First-principles data

Measurements on undoped Cu2CdSiS4 (wurtz-stannite, Pmn21) find a band gap of 2.45 eV (300 K, indirect). We ran SCAN+rVV10 on an arsenic atom occupying a copper lattice site (AsCu) in wurtzite-stannite Cu2CdSiS4 (1-in-8 replacement) and found that its calculated maximum bandgap in the neighbourhood of the Fermi energy is 1.195 eV and its calculated energy of the lowest unoccupied state relative to the highest occupied state is 1.195 eV.
When AgZnGaS3 (Cm, monoclinic) is calculated with HSE06, the calculated maximum bandgap in the neighbourhood of the Fermi energy is 1.960 eV and the calculated energy of the lowest unoccupied state relative to the highest occupied state is 1.960 eV.
We ran HISS on a germanium atom occupying a gallium lattice site (GeGa) in Ga2Al4AsSb5 (Pmm2, orthorhombic) (1-in-8 replacement) and found that its calculated maximum bandgap in the neighbourhood of the Fermi energy is 0.845 eV, its M_tot per cell is 1 μ_B and its maximum local spin moment is 0.096 μ_B.
As measured, undoped PbO2 (β, P42/mnm) has an optical gap of 1.7 eV. We ran PBEsol on a magnesium atom occupying a lead lattice site (MgPb) in α-lead dioxide (Pbcn, orthorhombic) (x_Mg = 25%) and found that its calculated maximum bandgap in the neighbourhood of the Fermi energy is 0.343 eV and its calculated energy of the lowest unoccupied state relative to the highest occupied state is 0.000 eV.
We ran DD-RSH-CAM on a neutral Sr vacancy in SrCa2TeO6 (R-3) (40-atom cell) and found that its calculated maximum bandgap in the neighbourhood of the Fermi energy is 4.250 eV, its calculated energy of the lowest unoccupied state relative to the highest occupied state is 1.941 eV, its M_tot per cell is 2 μ_B and its maximum local spin moment is 0.370 μ_B.
We ran HSE06 on a silicon atom occupying an aluminum lattice site (SiAl) in sodalite-type Cd4Al6O12Te (1-in-12 replacement) (remark: doubtful: the moment doesn't fit the electron count, so bands are partly filled on this k-mesh) and found that its calculated maximum bandgap in the neighbourhood of the Fermi energy is 3.409 eV, its calculated energy of the lowest unoccupied state relative to the highest occupied state is 0.000 eV, its M_tot per cell is 0.750 μ_B and its maximum local spin moment is 0.024 μ_B.
We ran HSE06 on a neutral Sr-on-Ba antisite in Li2BaSrSb2 (P-3m1) (24-atom cell) and found that its calculated maximum bandgap in the neighbourhood of the Fermi energy is 1.267 eV and its calculated energy of the lowest unoccupied state relative to the highest occupied state is 1.267 eV.
When a neutral magnesium-on-cadmium antisite (MgCd) (site 2 of 2) in Mg3Cd2Zn3S8 (Pm, monoclinic) (32-atom simulation cell) is calculated with HSE06, the calculated maximum bandgap in the neighbourhood of the Fermi energy is 3.196 eV and the calculated energy of the lowest unoccupied state relative to the highest occupied state is 3.196 eV.
Experimentally, GaSe (P63/mmc) has a band gap of 2.0 eV. We ran HSE06+D3(BJ) on beta-gallium selenide (P63/mmc, hexagonal) and found that its calculated maximum bandgap in the neighbourhood of the Fermi energy is 1.771 eV and its calculated energy of the lowest unoccupied state relative to the highest occupied state is 1.771 eV.
As measured, CaFeOSe (Pnma) has an optical gap of 1.83 eV (taking the gap as indirect, at room temperature, by optical absorption, on a single crystal). We ran HSE06 on a neutral Fe interstitial in CaFeOSe (Pnma) (32-atom cell) and found that its calculated maximum bandgap in the neighbourhood of the Fermi energy is 0.999 eV, its calculated energy of the lowest unoccupied state relative to the highest occupied state is 0.999 eV, its M_tot per cell is 2 μ_B and its maximum local spin moment is 3.544 μ_B.
When fergusonite lutetium tantalate (C2/c, monoclinic) is calculated with mBJ, the calculated maximum bandgap in the neighbourhood of the Fermi energy is 5.381 eV and the calculated energy of the lowest unoccupied state relative to the highest occupied state is 5.381 eV.
When an indium atom occupying a vanadium lattice site (In_V) (10-fold site) in SrV3O7 (Pmmn, orthorhombic) (1-in-12 replacement) is calculated with DD-r²SCANH (remark: doubtful), the calculated maximum bandgap in the neighbourhood of the Fermi energy is 2.279 eV and the calculated energy of the lowest unoccupied state relative to the highest occupied state is 2.279 eV.